{"compound": "ZnCoGa4O8", "space_group": "F-43m", "system": "temperature: 300", "method": "Boltzmann equation in PET-OMat, on a structure that the potential relaxed and DFT didn't", "share of the lattice thermal conductivity that is tunnelling between modes at 300 K by the Boltzmann equation in a learned potential [%]": 4.00, "share of the heat-carrying phonons' scattering that is by four-phonon collisions at 300 K by the Boltzmann equation in a learned potential [%]": 4.0, "free path beyond which half of the heat is carried at 300 K by the Boltzmann equation in a learned potential [nm]": 113.9, "lattice thermal conductivity along a at 300 K by the Boltzmann equation in a learned potential [W/(m K)]": 18.36, "lattice thermal conductivity along b at 300 K by the Boltzmann equation in a learned potential [W/(m K)]": 18.36, "lattice thermal conductivity along c at 300 K by the Boltzmann equation in a learned potential [W/(m K)]": 18.36}
{"compound": "Sn8Ge", "space_group": "Immm, no. 71", "system": "temperature: 300", "method": "Boltzmann equation in PET-MAD, on a structure that the potential relaxed and DFT didn't", "share of the lattice thermal conductivity that is tunnelling between modes at 300 K by the Boltzmann equation in a learned potential [%]": 1.83, "share of the heat-carrying phonons' scattering that is by four-phonon collisions at 300 K by the Boltzmann equation in a learned potential [%]": 17.4, "free path beyond which half of the heat is carried at 300 K by the Boltzmann equation in a learned potential [nm]": 176.6, "lattice thermal conductivity along a at 300 K by the Boltzmann equation in a learned potential [W/(m K)]": 1.78, "lattice thermal conductivity along b at 300 K by the Boltzmann equation in a learned potential [W/(m K)]": 4.69, "lattice thermal conductivity along c at 300 K by the Boltzmann equation in a learned potential [W/(m K)]": 4.29}
{"compound": "MgCdSb2", "space_group": "P212121", "system": "temperature: 300", "method": "Boltzmann equation in PET-MAD, on a structure that the potential relaxed and DFT didn't", "share of the lattice thermal conductivity that is tunnelling between modes at 300 K by the Boltzmann equation in a learned potential [%]": 7.00, "share of the heat-carrying phonons' scattering that is by four-phonon collisions at 300 K by the Boltzmann equation in a learned potential [%]": 9.0, "free path beyond which half of the heat is carried at 300 K by the Boltzmann equation in a learned potential [nm]": 66.8, "lattice thermal conductivity along a at 300 K by the Boltzmann equation in a learned potential [W/(m K)]": 1.65, "lattice thermal conductivity along b at 300 K by the Boltzmann equation in a learned potential [W/(m K)]": 1.42, "lattice thermal conductivity along c at 300 K by the Boltzmann equation in a learned potential [W/(m K)]": 1.50}
{"compound": "InPbSeI", "space_group": "R3m, no. 160", "system": "temperature: 300", "method": "Boltzmann equation in PET-MAD, on a structure that the potential relaxed and DFT didn't", "share of the lattice thermal conductivity that is tunnelling between modes at 300 K by the Boltzmann equation in a learned potential [%]": 17.00, "share of the heat-carrying phonons' scattering that is by four-phonon collisions at 300 K by the Boltzmann equation in a learned potential [%]": 12.0, "free path beyond which half of the heat is carried at 300 K by the Boltzmann equation in a learned potential [nm]": 8.3, "lattice thermal conductivity along a at 300 K by the Boltzmann equation in a learned potential [W/(m K)]": 0.76, "lattice thermal conductivity along b at 300 K by the Boltzmann equation in a learned potential [W/(m K)]": 0.76, "lattice thermal conductivity along c at 300 K by the Boltzmann equation in a learned potential [W/(m K)]": 0.61}
{"compound": "Cu6PbO8", "space_group": "Fm-3m, no. 225", "system": "temperature: 300, grain: 50", "method": "Boltzmann equation in PET-MAD, on a structure that the potential relaxed and DFT didn't", "share of the lattice thermal conductivity that is tunnelling between modes at 300 K by the Boltzmann equation in a learned potential [%]": 2.83, "share of the heat-carrying phonons' scattering that is by four-phonon collisions at 300 K by the Boltzmann equation in a learned potential [%]": 4.1, "free path beyond which half of the heat is carried at 300 K by the Boltzmann equation in a learned potential [nm]": 69.3, "lattice thermal conductivity along a at 300 K by the Boltzmann equation in a learned potential [W/(m K)]": 11.21, "lattice thermal conductivity along b at 300 K by the Boltzmann equation in a learned potential [W/(m K)]": 11.21, "lattice thermal conductivity along c at 300 K by the Boltzmann equation in a learned potential [W/(m K)]": 11.21}
{"compound": "Sc2Si2O7", "space_group": "C2/m, no. 12", "system": "temperature: 300", "method": "Boltzmann equation in PET-MAD, on a structure that the potential relaxed and DFT didn't", "share of the lattice thermal conductivity that is tunnelling between modes at 300 K by the Boltzmann equation in a learned potential [%]": 3.87, "share of the heat-carrying phonons' scattering that is by four-phonon collisions at 300 K by the Boltzmann equation in a learned potential [%]": 8.6, "free path beyond which half of the heat is carried at 300 K by the Boltzmann equation in a learned potential [nm]": 40.3, "lattice thermal conductivity along a at 300 K by the Boltzmann equation in a learned potential [W/(m K)]": 10.85, "lattice thermal conductivity along b at 300 K by the Boltzmann equation in a learned potential [W/(m K)]": 9.56, "lattice thermal conductivity along c at 300 K by the Boltzmann equation in a learned potential [W/(m K)]": 10.34, "experiment": "thermal conductivity 9.3 W/(m K) (polycrystal, 295 K, steady-state thermoreflectance)"}
{"compound": "SbBO4", "space_group": "I-4, no. 82", "system": "temperature: 300", "method": "Boltzmann equation in PET-MAD, on a structure that the potential relaxed and DFT didn't", "share of the lattice thermal conductivity that is tunnelling between modes at 300 K by the Boltzmann equation in a learned potential [%]": 0.69, "share of the heat-carrying phonons' scattering that is by four-phonon collisions at 300 K by the Boltzmann equation in a learned potential [%]": 17.8, "free path beyond which half of the heat is carried at 300 K by the Boltzmann equation in a learned potential [nm]": 44.6, "lattice thermal conductivity along a at 300 K by the Boltzmann equation in a learned potential [W/(m K)]": 12.54, "lattice thermal conductivity along b at 300 K by the Boltzmann equation in a learned potential [W/(m K)]": 12.54, "lattice thermal conductivity along c at 300 K by the Boltzmann equation in a learned potential [W/(m K)]": 8.32}
{"compound": "La2O4", "space_group": "C2/m, no. 12", "system": "temperature: 300", "method": "Boltzmann equation in PET-MAD, on a structure that the potential relaxed and DFT didn't", "share of the lattice thermal conductivity that is tunnelling between modes at 300 K by the Boltzmann equation in a learned potential [%]": 2.18, "share of the heat-carrying phonons' scattering that is by four-phonon collisions at 300 K by the Boltzmann equation in a learned potential [%]": 5.4, "free path beyond which half of the heat is carried at 300 K by the Boltzmann equation in a learned potential [nm]": 30.3, "lattice thermal conductivity along a at 300 K by the Boltzmann equation in a learned potential [W/(m K)]": 9.89, "lattice thermal conductivity along b at 300 K by the Boltzmann equation in a learned potential [W/(m K)]": 9.81, "lattice thermal conductivity along c at 300 K by the Boltzmann equation in a learned potential [W/(m K)]": 6.61}
{"compound": "NbKO2", "space_group": "R3m, no. 160", "system": "temperature: 300", "method": "Boltzmann equation in PET-MAD, on a structure that the potential relaxed and DFT didn't", "share of the lattice thermal conductivity that is tunnelling between modes at 300 K by the Boltzmann equation in a learned potential [%]": 0.00, "share of the heat-carrying phonons' scattering that is by four-phonon collisions at 300 K by the Boltzmann equation in a learned potential [%]": 14.0, "free path beyond which half of the heat is carried at 300 K by the Boltzmann equation in a learned potential [nm]": 35.3, "lattice thermal conductivity along a at 300 K by the Boltzmann equation in a learned potential [W/(m K)]": 36.91, "lattice thermal conductivity along b at 300 K by the Boltzmann equation in a learned potential [W/(m K)]": 36.91, "lattice thermal conductivity along c at 300 K by the Boltzmann equation in a learned potential [W/(m K)]": 9.40}
{"compound": "CdAsP", "space_group": "I2_12_12_1, no. 24", "system": "temperature: 300", "method": "Boltzmann equation in PET-MAD, on a structure that the potential relaxed and DFT didn't", "share of the lattice thermal conductivity that is tunnelling between modes at 300 K by the Boltzmann equation in a learned potential [%]": 2.00, "share of the heat-carrying phonons' scattering that is by four-phonon collisions at 300 K by the Boltzmann equation in a learned potential [%]": 7.0, "free path beyond which half of the heat is carried at 300 K by the Boltzmann equation in a learned potential [nm]": 51.1, "lattice thermal conductivity along a at 300 K by the Boltzmann equation in a learned potential [W/(m K)]": 2.75, "lattice thermal conductivity along b at 300 K by the Boltzmann equation in a learned potential [W/(m K)]": 3.22, "lattice thermal conductivity along c at 300 K by the Boltzmann equation in a learned potential [W/(m K)]": 4.83}
{"compound": "ZrSnO4", "space_group": "Pmmm", "system": "temperature: 300", "method": "Boltzmann equation in PET-MAD, on a structure that the potential relaxed and DFT didn't", "share of the lattice thermal conductivity that is tunnelling between modes at 300 K by the Boltzmann equation in a learned potential [%]": 2.00, "share of the heat-carrying phonons' scattering that is by four-phonon collisions at 300 K by the Boltzmann equation in a learned potential [%]": 4.0, "free path beyond which half of the heat is carried at 300 K by the Boltzmann equation in a learned potential [nm]": 39.7, "lattice thermal conductivity along a at 300 K by the Boltzmann equation in a learned potential [W/(m K)]": 18.78, "lattice thermal conductivity along b at 300 K by the Boltzmann equation in a learned potential [W/(m K)]": 18.76, "lattice thermal conductivity along c at 300 K by the Boltzmann equation in a learned potential [W/(m K)]": 31.79}
{"compound": "NiZrGe", "space_group": "F-43m, no. 216", "system": "temperature: 300", "method": "Boltzmann equation in PET-MAD, on a structure that the potential relaxed and DFT didn't", "share of the lattice thermal conductivity that is tunnelling between modes at 300 K by the Boltzmann equation in a learned potential [%]": 0.72, "share of the heat-carrying phonons' scattering that is by four-phonon collisions at 300 K by the Boltzmann equation in a learned potential [%]": 3.1, "free path beyond which half of the heat is carried at 300 K by the Boltzmann equation in a learned potential [nm]": 30.4, "lattice thermal conductivity along a at 300 K by the Boltzmann equation in a learned potential [W/(m K)]": 15.06, "lattice thermal conductivity along b at 300 K by the Boltzmann equation in a learned potential [W/(m K)]": 15.06, "lattice thermal conductivity along c at 300 K by the Boltzmann equation in a learned potential [W/(m K)]": 15.06}
{"compound": "Cs3ScB2O6", "space_group": "P21", "system": "temperature: 300", "method": "Boltzmann equation in PET-MAD, on a structure that the potential relaxed and DFT didn't", "share of the lattice thermal conductivity that is tunnelling between modes at 300 K by the Boltzmann equation in a learned potential [%]": 43.67, "share of the heat-carrying phonons' scattering that is by four-phonon collisions at 300 K by the Boltzmann equation in a learned potential [%]": 19.5, "free path beyond which half of the heat is carried at 300 K by the Boltzmann equation in a learned potential [nm]": 7.3, "lattice thermal conductivity along a at 300 K by the Boltzmann equation in a learned potential [W/(m K)]": 0.51, "lattice thermal conductivity along b at 300 K by the Boltzmann equation in a learned potential [W/(m K)]": 0.59, "lattice thermal conductivity along c at 300 K by the Boltzmann equation in a learned potential [W/(m K)]": 0.36}
{"compound": "PdBaTe2", "space_group": "Cmcm, no. 63", "system": "temperature: 300", "method": "Boltzmann equation in PET-MAD, on a structure that the potential relaxed and DFT didn't", "share of the lattice thermal conductivity that is tunnelling between modes at 300 K by the Boltzmann equation in a learned potential [%]": 11.00, "share of the heat-carrying phonons' scattering that is by four-phonon collisions at 300 K by the Boltzmann equation in a learned potential [%]": 11.0, "free path beyond which half of the heat is carried at 300 K by the Boltzmann equation in a learned potential [nm]": 7.3, "lattice thermal conductivity along a at 300 K by the Boltzmann equation in a learned potential [W/(m K)]": 0.59, "lattice thermal conductivity along b at 300 K by the Boltzmann equation in a learned potential [W/(m K)]": 0.74, "lattice thermal conductivity along c at 300 K by the Boltzmann equation in a learned potential [W/(m K)]": 0.80}
{"compound": "NiMgO2", "space_group": "R-3m, no. 166", "system": "temperature: 300", "method": "Boltzmann equation in PET-OMat, on a structure that the potential relaxed and DFT didn't", "share of the lattice thermal conductivity that is tunnelling between modes at 300 K by the Boltzmann equation in a learned potential [%]": 3.14, "share of the heat-carrying phonons' scattering that is by four-phonon collisions at 300 K by the Boltzmann equation in a learned potential [%]": 7.2, "free path beyond which half of the heat is carried at 300 K by the Boltzmann equation in a learned potential [nm]": 18.2, "lattice thermal conductivity along a at 300 K by the Boltzmann equation in a learned potential [W/(m K)]": 17.35, "lattice thermal conductivity along b at 300 K by the Boltzmann equation in a learned potential [W/(m K)]": 17.35, "lattice thermal conductivity along c at 300 K by the Boltzmann equation in a learned potential [W/(m K)]": 10.34}
{"compound": "Cu2SiTe3", "space_group": "Cmc2_1, no. 36", "system": "temperature: 300", "method": "Boltzmann equation in PET-MAD, on a structure that the potential relaxed and DFT didn't", "share of the lattice thermal conductivity that is tunnelling between modes at 300 K by the Boltzmann equation in a learned potential [%]": 1.48, "share of the heat-carrying phonons' scattering that is by four-phonon collisions at 300 K by the Boltzmann equation in a learned potential [%]": 16.1, "free path beyond which half of the heat is carried at 300 K by the Boltzmann equation in a learned potential [nm]": 118.8, "lattice thermal conductivity along a at 300 K by the Boltzmann equation in a learned potential [W/(m K)]": 5.58, "lattice thermal conductivity along b at 300 K by the Boltzmann equation in a learned potential [W/(m K)]": 5.92, "lattice thermal conductivity along c at 300 K by the Boltzmann equation in a learned potential [W/(m K)]": 6.79}
{"compound": "BiAlNaSb3", "space_group": "Pnma, no. 62", "system": "temperature: 300", "method": "Boltzmann equation in PET-MAD, on a structure that the potential relaxed and DFT didn't", "share of the lattice thermal conductivity that is tunnelling between modes at 300 K by the Boltzmann equation in a learned potential [%]": 18.20, "share of the heat-carrying phonons' scattering that is by four-phonon collisions at 300 K by the Boltzmann equation in a learned potential [%]": 19.3, "free path beyond which half of the heat is carried at 300 K by the Boltzmann equation in a learned potential [nm]": 4.6, "lattice thermal conductivity along a at 300 K by the Boltzmann equation in a learned potential [W/(m K)]": 0.35, "lattice thermal conductivity along b at 300 K by the Boltzmann equation in a learned potential [W/(m K)]": 0.96, "lattice thermal conductivity along c at 300 K by the Boltzmann equation in a learned potential [W/(m K)]": 0.30}
{"compound": "Sn2Be4O7", "space_group": "P6_3mc, no. 186", "system": "temperature: 300", "method": "Boltzmann equation in PET-MAD, on a structure that the potential relaxed and DFT didn't", "share of the lattice thermal conductivity that is tunnelling between modes at 300 K by the Boltzmann equation in a learned potential [%]": 5.22, "share of the heat-carrying phonons' scattering that is by four-phonon collisions at 300 K by the Boltzmann equation in a learned potential [%]": 4.1, "free path beyond which half of the heat is carried at 300 K by the Boltzmann equation in a learned potential [nm]": 59.5, "lattice thermal conductivity along a at 300 K by the Boltzmann equation in a learned potential [W/(m K)]": 7.07, "lattice thermal conductivity along b at 300 K by the Boltzmann equation in a learned potential [W/(m K)]": 7.07, "lattice thermal conductivity along c at 300 K by the Boltzmann equation in a learned potential [W/(m K)]": 7.10}
{"compound": "Pt2LaLiO4", "space_group": "Ama2, no. 40", "system": "temperature: 300", "method": "Boltzmann equation in PET-MAD, on a structure that the potential relaxed and DFT didn't", "share of the lattice thermal conductivity that is tunnelling between modes at 300 K by the Boltzmann equation in a learned potential [%]": 2.22, "share of the heat-carrying phonons' scattering that is by four-phonon collisions at 300 K by the Boltzmann equation in a learned potential [%]": 5.0, "free path beyond which half of the heat is carried at 300 K by the Boltzmann equation in a learned potential [nm]": 52.8, "lattice thermal conductivity along a at 300 K by the Boltzmann equation in a learned potential [W/(m K)]": 8.87, "lattice thermal conductivity along b at 300 K by the Boltzmann equation in a learned potential [W/(m K)]": 8.53, "lattice thermal conductivity along c at 300 K by the Boltzmann equation in a learned potential [W/(m K)]": 7.69}
{"compound": "Lu2IBr5", "space_group": "F222", "system": "temperature: 300", "method": "Boltzmann equation in PET-MAD, on a structure that the potential relaxed and DFT didn't", "share of the lattice thermal conductivity that is tunnelling between modes at 300 K by the Boltzmann equation in a learned potential [%]": 18.83, "share of the heat-carrying phonons' scattering that is by four-phonon collisions at 300 K by the Boltzmann equation in a learned potential [%]": 20.2, "free path beyond which half of the heat is carried at 300 K by the Boltzmann equation in a learned potential [nm]": 18.7, "lattice thermal conductivity along a at 300 K by the Boltzmann equation in a learned potential [W/(m K)]": 0.43, "lattice thermal conductivity along b at 300 K by the Boltzmann equation in a learned potential [W/(m K)]": 0.47, "lattice thermal conductivity along c at 300 K by the Boltzmann equation in a learned potential [W/(m K)]": 0.51}
{"compound": "ZnBaI4", "space_group": "P2_1/c, no. 14", "system": "temperature: 300", "method": "Boltzmann equation in PET-MAD, on a structure that the potential relaxed and DFT didn't", "share of the lattice thermal conductivity that is tunnelling between modes at 300 K by the Boltzmann equation in a learned potential [%]": 63.83, "share of the heat-carrying phonons' scattering that is by four-phonon collisions at 300 K by the Boltzmann equation in a learned potential [%]": 12.6, "free path beyond which half of the heat is carried at 300 K by the Boltzmann equation in a learned potential [nm]": 5.5, "lattice thermal conductivity along a at 300 K by the Boltzmann equation in a learned potential [W/(m K)]": 0.21, "lattice thermal conductivity along b at 300 K by the Boltzmann equation in a learned potential [W/(m K)]": 0.28, "lattice thermal conductivity along c at 300 K by the Boltzmann equation in a learned potential [W/(m K)]": 0.19}
{"compound": "GeSi2N4", "space_group": "Fd-3m, no. 227", "system": "temperature: 300", "method": "Boltzmann equation in PET-MAD, on a structure that the potential relaxed and DFT didn't", "share of the lattice thermal conductivity that is tunnelling between modes at 300 K by the Boltzmann equation in a learned potential [%]": 2.26, "share of the heat-carrying phonons' scattering that is by four-phonon collisions at 300 K by the Boltzmann equation in a learned potential [%]": 1.4, "free path beyond which half of the heat is carried at 300 K by the Boltzmann equation in a learned potential [nm]": 213.3, "lattice thermal conductivity along a at 300 K by the Boltzmann equation in a learned potential [W/(m K)]": 78.61, "lattice thermal conductivity along b at 300 K by the Boltzmann equation in a learned potential [W/(m K)]": 78.61, "lattice thermal conductivity along c at 300 K by the Boltzmann equation in a learned potential [W/(m K)]": 78.61}
{"compound": "LaSiP2H", "space_group": "Pca2_1, no. 29", "system": "temperature: 300", "method": "Boltzmann equation in PET-MAD, on a structure that the potential relaxed and DFT didn't", "share of the lattice thermal conductivity that is tunnelling between modes at 300 K by the Boltzmann equation in a learned potential [%]": 1.66, "share of the heat-carrying phonons' scattering that is by four-phonon collisions at 300 K by the Boltzmann equation in a learned potential [%]": 5.3, "free path beyond which half of the heat is carried at 300 K by the Boltzmann equation in a learned potential [nm]": 38.7, "lattice thermal conductivity along a at 300 K by the Boltzmann equation in a learned potential [W/(m K)]": 7.77, "lattice thermal conductivity along b at 300 K by the Boltzmann equation in a learned potential [W/(m K)]": 3.95, "lattice thermal conductivity along c at 300 K by the Boltzmann equation in a learned potential [W/(m K)]": 10.21}
{"compound": "WRh2O6", "space_group": "P-31m, no. 162", "system": "temperature: 300", "method": "Boltzmann equation in PET-MAD, on a structure that the potential relaxed and DFT didn't", "share of the lattice thermal conductivity that is tunnelling between modes at 300 K by the Boltzmann equation in a learned potential [%]": 2.00, "share of the heat-carrying phonons' scattering that is by four-phonon collisions at 300 K by the Boltzmann equation in a learned potential [%]": 2.0, "free path beyond which half of the heat is carried at 300 K by the Boltzmann equation in a learned potential [nm]": 75.3, "lattice thermal conductivity along a at 300 K by the Boltzmann equation in a learned potential [W/(m K)]": 26.58, "lattice thermal conductivity along b at 300 K by the Boltzmann equation in a learned potential [W/(m K)]": 26.58, "lattice thermal conductivity along c at 300 K by the Boltzmann equation in a learned potential [W/(m K)]": 23.09}
{"compound": "GdYCu2O4", "space_group": "P-3m1", "system": "temperature: 300", "method": "Boltzmann equation in PET-OMat, on a structure that the potential relaxed and DFT didn't", "share of the lattice thermal conductivity that is tunnelling between modes at 300 K by the Boltzmann equation in a learned potential [%]": 1.18, "share of the heat-carrying phonons' scattering that is by four-phonon collisions at 300 K by the Boltzmann equation in a learned potential [%]": 11.8, "free path beyond which half of the heat is carried at 300 K by the Boltzmann equation in a learned potential [nm]": 150.6, "lattice thermal conductivity along a at 300 K by the Boltzmann equation in a learned potential [W/(m K)]": 13.31, "lattice thermal conductivity along b at 300 K by the Boltzmann equation in a learned potential [W/(m K)]": 13.31, "lattice thermal conductivity along c at 300 K by the Boltzmann equation in a learned potential [W/(m K)]": 17.54}
{"compound": "NiMg2O3", "space_group": "Immm, no. 71", "system": "temperature: 300, grain: 20", "method": "Boltzmann equation in PET-OMat, on a structure that the potential relaxed and DFT didn't", "share of the lattice thermal conductivity that is tunnelling between modes at 300 K by the Boltzmann equation in a learned potential [%]": 2.05, "share of the heat-carrying phonons' scattering that is by four-phonon collisions at 300 K by the Boltzmann equation in a learned potential [%]": 7.3, "free path beyond which half of the heat is carried at 300 K by the Boltzmann equation in a learned potential [nm]": 107.8, "lattice thermal conductivity along a at 300 K by the Boltzmann equation in a learned potential [W/(m K)]": 26.56, "lattice thermal conductivity along b at 300 K by the Boltzmann equation in a learned potential [W/(m K)]": 22.58, "lattice thermal conductivity along c at 300 K by the Boltzmann equation in a learned potential [W/(m K)]": 25.01}
{"compound": "PdNiO2", "space_group": "Pmmm, no. 47", "system": "temperature: 300", "method": "Boltzmann equation in PET-MAD, on a structure that the potential relaxed and DFT didn't", "share of the lattice thermal conductivity that is tunnelling between modes at 300 K by the Boltzmann equation in a learned potential [%]": 0.00, "share of the heat-carrying phonons' scattering that is by four-phonon collisions at 300 K by the Boltzmann equation in a learned potential [%]": 6.0, "free path beyond which half of the heat is carried at 300 K by the Boltzmann equation in a learned potential [nm]": 176.0, "lattice thermal conductivity along a at 300 K by the Boltzmann equation in a learned potential [W/(m K)]": 102.95, "lattice thermal conductivity along b at 300 K by the Boltzmann equation in a learned potential [W/(m K)]": 129.80, "lattice thermal conductivity along c at 300 K by the Boltzmann equation in a learned potential [W/(m K)]": 94.96}
{"compound": "Pd3NiO8", "space_group": "C2/m, no. 12", "system": "temperature: 300", "method": "Boltzmann equation in PET-MAD, on a structure that the potential relaxed and DFT didn't", "share of the lattice thermal conductivity that is tunnelling between modes at 300 K by the Boltzmann equation in a learned potential [%]": 1.00, "share of the heat-carrying phonons' scattering that is by four-phonon collisions at 300 K by the Boltzmann equation in a learned potential [%]": 3.0, "free path beyond which half of the heat is carried at 300 K by the Boltzmann equation in a learned potential [nm]": 66.4, "lattice thermal conductivity along a at 300 K by the Boltzmann equation in a learned potential [W/(m K)]": 21.94, "lattice thermal conductivity along b at 300 K by the Boltzmann equation in a learned potential [W/(m K)]": 35.29, "lattice thermal conductivity along c at 300 K by the Boltzmann equation in a learned potential [W/(m K)]": 24.24}
{"compound": "K2MgSn", "space_group": "P63/mmc", "system": "temperature: 300", "method": "Boltzmann equation in PET-MAD, on a structure that the potential relaxed and DFT didn't", "share of the lattice thermal conductivity that is tunnelling between modes at 300 K by the Boltzmann equation in a learned potential [%]": 4.51, "share of the heat-carrying phonons' scattering that is by four-phonon collisions at 300 K by the Boltzmann equation in a learned potential [%]": 11.2, "free path beyond which half of the heat is carried at 300 K by the Boltzmann equation in a learned potential [nm]": 25.6, "lattice thermal conductivity along a at 300 K by the Boltzmann equation in a learned potential [W/(m K)]": 2.25, "lattice thermal conductivity along b at 300 K by the Boltzmann equation in a learned potential [W/(m K)]": 2.25, "lattice thermal conductivity along c at 300 K by the Boltzmann equation in a learned potential [W/(m K)]": 1.30}
{"compound": "CdCsSb", "space_group": "P4/nmm, no. 129", "system": "temperature: 300", "method": "Boltzmann equation in PET-MAD, on a structure that the potential relaxed and DFT didn't", "share of the lattice thermal conductivity that is tunnelling between modes at 300 K by the Boltzmann equation in a learned potential [%]": 6.59, "share of the heat-carrying phonons' scattering that is by four-phonon collisions at 300 K by the Boltzmann equation in a learned potential [%]": 10.4, "free path beyond which half of the heat is carried at 300 K by the Boltzmann equation in a learned potential [nm]": 20.4, "lattice thermal conductivity along a at 300 K by the Boltzmann equation in a learned potential [W/(m K)]": 1.39, "lattice thermal conductivity along b at 300 K by the Boltzmann equation in a learned potential [W/(m K)]": 1.39, "lattice thermal conductivity along c at 300 K by the Boltzmann equation in a learned potential [W/(m K)]": 0.49}
{"compound": "SnGa3NaP4", "space_group": "P3m1, no. 156", "system": "temperature: 300", "method": "Boltzmann equation in PET-MAD, on a structure that the potential relaxed and DFT didn't", "share of the lattice thermal conductivity that is tunnelling between modes at 300 K by the Boltzmann equation in a learned potential [%]": 0.82, "share of the heat-carrying phonons' scattering that is by four-phonon collisions at 300 K by the Boltzmann equation in a learned potential [%]": 13.9, "free path beyond which half of the heat is carried at 300 K by the Boltzmann equation in a learned potential [nm]": 44.3, "lattice thermal conductivity along a at 300 K by the Boltzmann equation in a learned potential [W/(m K)]": 12.08, "lattice thermal conductivity along b at 300 K by the Boltzmann equation in a learned potential [W/(m K)]": 12.08, "lattice thermal conductivity along c at 300 K by the Boltzmann equation in a learned potential [W/(m K)]": 1.86}
{"compound": "NpHgO4", "space_group": "Cmmm, no. 65", "system": "temperature: 300", "method": "Boltzmann equation in PET-OMat, on a structure that the potential relaxed and DFT didn't", "share of the lattice thermal conductivity that is tunnelling between modes at 300 K by the Boltzmann equation in a learned potential [%]": 3.00, "share of the heat-carrying phonons' scattering that is by four-phonon collisions at 300 K by the Boltzmann equation in a learned potential [%]": 21.0, "free path beyond which half of the heat is carried at 300 K by the Boltzmann equation in a learned potential [nm]": 12.7, "lattice thermal conductivity along a at 300 K by the Boltzmann equation in a learned potential [W/(m K)]": 5.07, "lattice thermal conductivity along b at 300 K by the Boltzmann equation in a learned potential [W/(m K)]": 1.00, "lattice thermal conductivity along c at 300 K by the Boltzmann equation in a learned potential [W/(m K)]": 7.01}